Simulation summary

PET-OMat-S (machine-learned potential) predicts that the point defect Ge(Sb) in tetragonal Al3As2Sb (space group I-4m2) (1/5 substitution) has a substitution energy E_sub of 0.60 eV.

DFT (PBEsol) predicts that a tetragonal Co2HfSi2(100) slab (space group I4/mmm) (7.4 Å thick layer) has an electron work function of 4.66 eV.

DFT-LDA gives a rhombohedral InGaTe2(11-20) slab (space group R-3m) (4.2 Å thick layer) a surface energy of 0.30 J/m².

SevenNet-l3i5 (machine-learned potential) predicts that monoclinic TaWMoAs2P (space group Cm) has a highest zone-center phonon frequency of the computed cell of 328.1 cm⁻¹ and an alloy formation enthalpy from the Amm2 parent compounds TaWMoP3 and TaWMoAs3 of 31.33 meV atom⁻¹.

DFT (PBEsol) predicts that a tetragonal Au3CuIn2(110) slab (space group P4mm) (10.0 Å thick layer) has a mean nearest-neighbour distance of 2.776 Å, a z_max − z_min of the slab's atomic positions of 7.847 Å and a min. internuclear distance of 2.713 Å.

r2SCAN meta-GGA gives a monoclinic HfSnO4(010) slab (space group P2_1/c) (9.6 Å thick layer) an ionization potential of 8.17 eV.

HSE06@PBE gives a tetragonal ZrOSe(100) slab (space group P4/nmm) (5.5 Å thick layer) a theoretical lowest direct bandgap of 1.818 eV.

rev-vdW-DF2 gives an atomically thin sheet of monoclinic PbNiI4 (space group C2/m) (1-layer) a conduction band minimum below the vacuum level of 5.32 eV.

In experiments on HfO2 (phase not stated), the electron affinity is 2.5 eV. DFT (PBEsol) predicts that a t-hafnium oxide(101) slab (11.9 Å thick layer) has a conduction band minimum below the vacuum level of 2.68 eV.

DFT-LDA predicts that tetragonal Li6VBr7Cl (space group I4mm) has a formation energy per atom of -1.67 eV per atom.

HSE06@PBE predicts that the point defect Na(Ag) in tetragonal silver tetrafluoroaurate (space group I4/mcm) (1/4 substitution) has a theoretical E_LUMO − E_HOMO of 2.881 eV.

Measurements on ZnTe (P63mc) find a volume of 27.59 Å³/atom (diffraction). PET-MAD-S 1.6 (machine-learned potential) gives wurtzite zinc telluride (space group P6_3mc) a V/N of 28.5 Å3/atom.

HSE06@PBE predicts that the (11-20) surface of CdZnTe2 (space group R3m) (9.0 Å film) has a conduction band minimum below the vacuum level of 3.54 eV.

DFT (PBEsol) gives the neutral point defect V(O) (site 3 of 3) in triclinic MgMn4O6 (space group P-1) (33-atom cell, chemical potentials of the pure elements) a formation energy E_f of 4.39 eV.

MACE-MPA-0 (machine-learned potential) gives the neutral point defect Pd(Zn) in orthorhombic PdZnAl4 (space group I222) (referenced to the elemental phases, 24 atoms per supercell, biaxial ε∥ = -1.2% in (100)) a formation energy E_f of -1.45 eV.

HSE06 hybrid DFT gives the (11-20) surface of Mg2CdZnO4 (space group R3m) (4.7 Å film) a theoretical lowest direct bandgap of 2.443 eV.